Simulation summary

cubic manganese disulfide (#227) by MS-PBEl => volume 18.7 Å³ per atom; vs measured: MnS2 (Pa-3): volume 18.76 Å³/atom (diffraction)